ordered Sc$_{0.25}$Ga$_{0.75}$N [P$\bar{6}$m2], at 1.5 GPa | DFT (PBE) | calculated E$_g$^dir 0.975 eV
ordered Hf$_{0.5}$Zr$_{0.5}$O$_2$ [P$\bar{3}$m1], +4.5% shear strain between [1-100] and [11-20] | HSE06@PBE | calculated E$_g$^dir 6.189 eV
ordered GaTe$_{0.5}$Se$_{0.5}$ [P$\bar{6}$m2] | HSE06@PBE | calculated E$_g$^dir 0.681 eV [experiment: GaTe0.5Se0.5 (alloy, monoclinic, C2/m): band gap 1.8 eV (nanostructure, photoluminescence)]
PtK$_2$C$_2$ [P$\bar{3}$m1], +1% uniaxial strain along [11-20] | HSE06@PBE | calculated E$_g$^dir 1.727 eV
NbTaO$_5$ [Pm], at 12 GPa | GW (G0W0 from PBEsol) | calculated E$_g$^dir 4.782 eV
MgSr$_2$B$_2$S$_6$ [C2/m] | DFT (PBEsol) | calculated E$_g$^dir 1.638 eV
Ga6AsN5 [P31m], +2.4% biaxial strain in the (0001) plane, other dimensions held | HSE06@PBE | calculated E$_g$^dir 1.764 eV
SnSiC2 [P3m1], +2.4% biaxial strain in the (0001) plane | DFT (PBEsol) | calculated E$_g$^dir 1.585 eV
ordered Ga$_{1.5}$Al$_{0.5}$O$_3$ [Cm], +1% biaxial strain in the (100) plane | DFT (PBE) | calculated E$_g$^dir 2.426 eV [experiment: Ga1.5Al0.5O3 (alloy, monoclinic beta, C2/m): band gap 5.15 eV (film, XPS energy loss onset)]
ordered ZnSe$_{0.5}$Te$_{0.5}$ [P3m1], -2% biaxial strain in the (10-10) plane | DFT-LDA | calculated E$_g$^dir 0.235 eV [experiment: unstrained ZnSe0.5Te0.5 (alloy, F-43m): band gap 2.12 eV]
BaCa2Sn3O9 [P4/mmm] | vdW-DF-cx | calculated E$_g$^dir 1.928 eV
realgar (arsenic monosulfide), +5.4% shear strain between [010] and [001] | rev-vdW-DF2 | calculated E$_g$^dir 1.568 eV
MgP$_2$SnS$_6$, 2D slab, -1.6% biaxial strain in its plane | HSE06@PBE | calculated E$_g$^dir 3.111 eV
gallium arsenide (GaAs) | GW (G0W0 from PBE) | calculated E$_g$^dir 0.955 eV [experiment: band gap 1.42 eV (296 K, photoluminescence peak)]
monoclinic WO3 [P21/c], +3.6% shear strain between [100] and [010] | DFT (PBE) | calculated E$_g$^dir 1.333 eV [experiment: unstrained WO3 (P21/c): smallest direct gap 3.5 eV (direct optical gap, photoelectrochemical)]
cubic rubidium cadmium fluoride [Pm$\bar{3}$m] | GW (G0W0 from PBE) | calculated E$_g$^dir 7.775 eV
GeBiSbTe4, sheet, +1% biaxial strain in its plane | HSE06@PBE | calculated E$_g$^dir 0.875 eV
FeTeSe [Pmn2$_1$], -1% biaxial strain in the (001) plane | GLLB-SC | calculated E$_g$^dir 1.011 eV
cristobalite-type boron arsenate, +1.5% biaxial strain in the (110) plane | GW (G0W0 from PBEsol) | calculated E$_g$^dir 7.815 eV
wurtzite tin carbide | HSE06@PBE | calculated E$_g$^dir 1.762 eV
InAl2Sb2As [Imm2] | DFT (PBEsol) | calculated E$_g$^dir 0.701 eV
MoSTe [R3m], -1% uniaxial strain along [1-100] | HSE06@PBE | calculated E$_g$^dir 1.921 eV
ordered K$_{0.5}$Li$_{0.5}$Ta$_{0.5}$Nb$_{0.5}$O$_3$ [R3] | HSE06@PBE | calculated E$_g$^dir 4.585 eV
Li2GeS3 [Cc] | DFT-LDA | calculated E$_g$^dir 2.173 eV